First-principles data

Compound, Symmetry, System, Theory, Remark, Result, experimental value
beta-Cu₂As₂O₇, -, "ε = +1.6% along [001], all other strain components zero", PET-OMat-S (machine-learned potential), -, strain-induced change in total energy 0.878 meV per atom; uniaxial tensile stress (negative in compression) 1.338 GPa, -
Ti₂WS₄Se₂, "Cm, no. 8", -, r2SCAN+D3(BJ), -, mass per unit volume 5.392 g/cm3; ⟨dNN⟩ 2.429 Å; lattice constant a 17.55 Å; lattice parameter b 3.356 Å; c-axis length 5.917 Å; conventional unit cell angle β 90.09 °, -
CdZn₃S₃Te, "R3m, no. 160", -, N12, without LO-TO splitting, ω_max(Γ) 288 cm^-1, -
CsMg₄SbBi₂, "P4/mmm, no. 123", -, LDA, -, lowest q = 0 optical phonon frequency ν_opt (minus sign if imaginary) 44.51 cm^-1, -
SnSi7C3Ge5, R3m, -, GFN1-xTB (tight binding), -, electronic DOS in a window of about ±0.4 eV centered on the Fermi energy 0.110 states/eV per atom, -
C₆H₃Br₃, "C2/c, no. 15", -, rVV10, -, calculated minimum direct band gap 2.822 eV, -
KYNiCl₆, "P312, no. 149", -, PBEsol, -, mean atomic volume 27.8 Å³/atom, -
purple plague (AuAl₂), -, uniaxial strain ∥ [110]: +1%, PBEsol, -, mean atomic volume 18.1 Å³/atom, unstrained AuAl2 (Fm-3m): volume = 18.00 Å³/atom (diffraction)
C4H10, P21/c, at 2 GPa, HISS, -, electron effective mass m* 1.73 mₑ, -
Rb₂CdGeTe₄, "I-42m, no. 121", -, r2SCAN, -, C33 50.68 GPa; C44 7.58 GPa; Hill-averaged Poisson ratio 0.272; longitudinal acoustic velocity (polycrystalline average) 2.491 km/s; isotropic aggregate VS 1.394 km/s; Debye temperature from elastic constants 139.6 K, -
Sr₃CuPtO₆, "C2/c, no. 15", -, EV93, -, net magnetization 0.09 μB per atom, -
NaAg₂PS₄, "I-42m, no. 121", -, PET-OMat-S (machine-learned potential), -, mean atomic volume 22.9 Å³/atom, -
LaB₄C₄, "P-6m2, no. 187", "+2.4% (0001) biaxial strain, out-of-plane dimension fixed", PET-MAD-S 1.6 (machine-learned potential), -, strain-induced change in total energy 23.06 meV per atom; mean in-plane stress (negative in compression) 11.31 GPa, -
C₆H₈B₂Te₄, "P-1, no. 2", -, r2SCAN+rVV10, doubtful: it includes the strain energy of another functional's geometry, enthalpy of formation 0.11 eV/atom, -
C₁₆H₆Cl₂N₄, "P2₁/c, no. 14", at 1 GPa, HSE06+D3(BJ), doubtful: the cell may not be fully relaxed, calculated band gap 2.11 eV, -
HfAl₂F₈, "C2/m, no. 12", -, r2SCAN, doubtful, electron effective mass m* 8.73 mₑ, -